Computed values

YInSe3 [Cmc21] by rev-vdW-DF2 → E_f -1.19 eV atom⁻¹
BaLa2PdO5 [P4/mbm] by DFT (r2SCAN) → average volume per atom 15.7 Å^3/atom
Zr4AsTe5 [C2/m] by r2SCAN+rVV10 → total magnetic moment per atom 0.00 μB/atom
Ba2SrTeO6 [R-3] by hybrid DFT (HSE06) → computed minimum direct energy gap 5.52 eV
Sn2Te2Se [Pnma] by r2SCAN+rVV10 → B_0 27 GPa
(001) Ag3Sb surface [Pmmn] by DFT (r2SCAN) → E_vac − E_F 4.50 eV
Cd2SiTe4 [I-4] by hybrid DFT (HSE06) → computed VBM–CBM gap 1.84 eV
AuSbTe [C2/c] by DFT (r2SCAN) → average volume per atom 28.4 Å^3/atom
DyCuAl3 [I4mm] by revTPSS → average volume per atom 17.8 Å^3/atom
cubic Laves phase HfW2 by DFT (r2SCAN) → B_0 232 GPa
Y2CuGe3 [Fmmm] by DFT (PBEsol) → B_0 94 GPa
Ag3V4O12 [P2/c] by r2SCAN+U → E_f -1.77 eV atom⁻¹
Nd2Ni12P7 [P-6] by DFT (PBEsol) → B_0 189 GPa
(001) Ba3YMg4 surface [P4/mmm] by DFT (r2SCAN) → specific surface energy 0.56 J/m^2
silver aluminium telluride [I-42d] by r2SCANh → computed minimum direct energy gap 2.25 eV, computed fundamental gap including spin–orbit effects 2.07 eV, ρ_calc 5.29 g/cm³, energy above the lowest-energy combination of other phases -55 meV atom⁻¹; vs experiment: band gap 2.27 eV (300 K, room-temperature measurement quoted from Tell et al.), band gap 2.27 eV (chalcopyrite, 300 K)
Lu3Pd2Ga9 [Immm] by DFT (r2SCAN) → ρ_calc 9.33 g/cm³, energy above the lowest-energy combination of other phases -2 meV atom⁻¹, atomisation energy per atom 3.98 eV atom⁻¹, density of states at the Fermi level 0.16 per eV per atom
La2EuO3 [P-3m1], (10-13) surface by r2SCAN+rVV10 → specific surface energy 1.05 J/m^2
rhombohedral bismuth(III) telluride [R-3m] by r2SCAN+rVV10 → formation energy E_f of the most favorable swap defect between two different elements 1.37 eV
In2GeTe [I-42d], start: HSE06 by GW (G0W0 from HSE06) → computed VBM–CBM gap 0.60 eV
AuGeTe [Pmn21] by r2SCAN+D4 → B_0 35 GPa
B2 MnZn [Pm-3m], double counting: fixed, kelvin: 600 by r2SCAN+DMFT at 600 K with a fixed double counting → magnetic-ion PDOS normalized to the total DOS at the poorer DMFT gap edge (0 when the gap is absent or determined by a wide band) 0.00 %
ordered Hg0.25Cd0.75Te [P-4m2] by DFT (PBEsol) → B_0 42 GPa
Ca4MnO5 [I4/m] by r2SCAN+U → computed minimum direct energy gap 3.47 eV
ordered GeTe0.5Se0.5 [Pm] by DFT (r2SCAN) → average volume per atom 26.3 Å^3/atom
silver(I) thiocyanate [R3m] by DFT (r2SCAN) → E_f 0.24 eV atom⁻¹; vs experiment: AgSCN (C2/c): formation enthalpy 87.91 kJ/mol
LaAuTl2 [I4/mmm] by r2SCAN+rVV10 → average volume per atom 26.1 Å^3/atom
(001) Li3Pd3Be2 surface [P4mm] by DFT (r2SCAN) → specific surface energy 0.36 J/m^2
Li2MnI6 [R-3] by r2SCAN+rVV10 → interlayer sliding barrier 1.52 meV/Å², sliding barrier ΔE_slide (larger value if there are two inequivalent gaps) 1.52 meV/Å²
MgMoN2 [P63/mmc] by HSEsol → computed VBM–CBM gap 1.23 eV
Ba2Ag2Te3 [R-3m] by DFT (r2SCAN) → average volume per atom 34.9 Å^3/atom
YPdZn [Pnma] by DFT (r2SCAN) → B_0 97 GPa
Fe8Ga7BTe8O48 [P3] by hybrid DFT (HSE06) (remark: the magnetic order is undecided) → total magnetic moment per atom 0.00 μB/atom